Computed values

Q: What does r²SCAN give for Sc3GeSe2 (103) [Immm, #71]?
A: The E_vac − E_F is 3.39 eV.

Q: What does GGA-PBEsol give for the (213) surface of Pt2Si [I4/mmm]?
A: The E_vac − E_F is 5.19 eV.
In experiments on Pt2Si (I4/mmm), the work function is 5.17 eV (photoemission in ultrahigh vacuum).

Q: What does r²SCAN give for the (411) surface of MgPd8 [I4/mmm]?
A: The E_vac − E_F is 4.84 eV.

Q: What does r²SCAN give for the (012) face of lanthanum tantalum nitride LaTaN3 [P2_1/c, #14]?
A: The E_vac − E_F is 4.59 eV.

Q: What does r²SCAN give for Cu2AsS3 (010) [Cmc2_1, #36]?
A: The E_vac − E_F is 5.73 eV.

Q: What does r²SCAN give for the (301) face of Cu-Au compound Cu4Au5 [I4/mmm, #139]?
A: The E_vac − E_F is 5.02 eV.

Q: What does r²SCAN give for the (105) face of manganese cobalt germanide Mn3Co4Ge [I4/mmm, #139]?
A: The E_vac − E_F is 4.18 eV.

Task: estimate the r²SCAN result for the (201) surface of Pt4Cu5Al [P-1].
Answer: E_vac − E_F 5.13 eV

Task: estimate the r²SCAN result for the (001) face of Cr-Rh compound Cr3Rh7 [C2/m, #12].
Answer: E_vac − E_F 4.25 eV

Task: estimate the r2SCAN+rVV10 result for Sc2SBr2 (0001) [R-3m, #166].
Answer: E_vac − E_F 3.98 eV

Q: What does r²SCAN give for iron tetraboride (101) [Pnnm, #58]?
A: The E_vac − E_F is 4.82 eV.

Task: estimate the r²SCAN result for the (21-31) face of lanthanum hafnium oxide La6HfO12 [R-3, #148].
Answer: E_vac − E_F 5.40 eV

Task: estimate the r²SCAN result for Cu2Gd2As3O (10-2) [P2_1/m, #11].
Answer: E_vac − E_F 4.66 eV

Task: estimate the GGA-PBEsol result for the (130) surface of Ti4MoTe4 [I4/m].
Answer: E_vac − E_F 3.67 eV

Task: estimate the r²SCAN result for the (10-12) surface of TmTaB4 [P6/mmm].
Answer: E_vac − E_F 3.86 eV

Q: What does r²SCAN give for the (105) face of thorium ruthenium silicide ThRu2Si2 [I4/mmm, #139]?
A: The E_vac − E_F is 3.63 eV.

Q: What does r²SCAN give for the (21-30) face of hafnium tungsten selenide Hf9W4Se [P6_3/mmc, #194]?
A: The E_vac − E_F is 3.36 eV.

Q: What does r²SCAN give for the (11-20) face of La-Mg-Ga compound LaMg3Ga2 [P6/mmm, #191]?
A: The E_vac − E_F is 3.53 eV.

Q: What does r²SCAN give for the (40-3) face of zirconium nickel phosphide Zr2Ni2P3 [C2/m, #12] (non-spin-polarized)?
A: The E_vac − E_F is 4.52 eV.

Task: estimate the r²SCAN result for In3Se2S2 (201) [C2/m, #12].
Answer: E_vac − E_F 4.14 eV

Task: estimate the r2SCAN+rVV10 result for the (021) surface of Hg5Pb [Pmmn].
Answer: E_vac − E_F 4.25 eV

Task: estimate the r²SCAN result for the (010) face of Fe-Co-Al compound FeCo6Al5 [Cmmm, #65].
Answer: E_vac − E_F 4.80 eV

Q: What does r²SCAN give for the (102) face of yttrium tantalum nitride YTaN2 [Pnma, #62]?
A: The E_vac − E_F is 2.50 eV.

Q: What does r²SCAN give for the (221) face of zirconium niobium silicide Zr2NbSi2 [P4/mbm, #127]?
A: The E_vac − E_F is 3.97 eV.